Formula	Symmetry	Method	Result	experiment
Rb2Cu2TiSe4	C222	r²SCAN+rVV10	magnetic moment per atom 0.00 Bohr magnetons per atom	-
BaLaPt2Sb2	P-3m1	r²SCAN	300 K resistivity of 8-nm-wide square nanowires calculated with the r²SCAN functional 36.4 micro-ohm cm	-
Tl3TaO4	P6_3/m	r²SCAN+rVV10	magnetic moment per atom 0.00 Bohr magnetons per atom	-
Pb2ZnTe3	R3m	r²SCAN	average volume per atom 33.5 Å3/atom	-
RbSe	P-62m	r²SCAN+rVV10	magnetic moment per atom 0.00 Bohr magnetons per atom	-
LiScIrSn	F-43m	isotropic Eliashberg theory in PBEsol	superconducting Tc within the isotropic approximation to Eliashberg theory 0.2 K	-
CsPCl6	R-3	time-dependent LDA	position of the main maximum of −Im(1/ε) in TD-DFT 22.8 eV	-
Nb2PtAl	Fm-3m	r²SCAN, from the optical spectrum	intraband plasma frequency 4.78 eV	-
LiTaN2	R-3m	optB86b-vdW	average volume per atom 10.4 Å3/atom	-
Tl5Se3	I4/mcm	r²SCAN	ΔEf -0.41 eV atom⁻¹	-
Tl4CdBr6	Im-3m	r²SCAN+rVV10	magnetic moment per atom 0.00 Bohr magnetons per atom	-
LaIO4	Cc	r²SCAN+D4	magnetic moment per atom 0.00 Bohr magnetons per atom	-
ThBi	Pm-3m	r²SCAN	average volume per atom 30.9 Å3/atom	-
KSnGeH	P3m1	derived from G0W0@r²SCAN (with r²SCAN's spin-orbit coupling added)	computed absolute offset from 1.7 eV of the G₀W₀ energy gap Eg including spin-orbit interaction 0.64 eV	-
L12 Pt3Sn	-	r²SCAN	ΔEf -0.39 eV atom⁻¹	formation enthalpy -200 kJ/mol (give or take 0.022, at 298 K, by direct calorimetry)
Cs2HgF4	I4/mmm	r²SCAN	ε(0) 10.4	-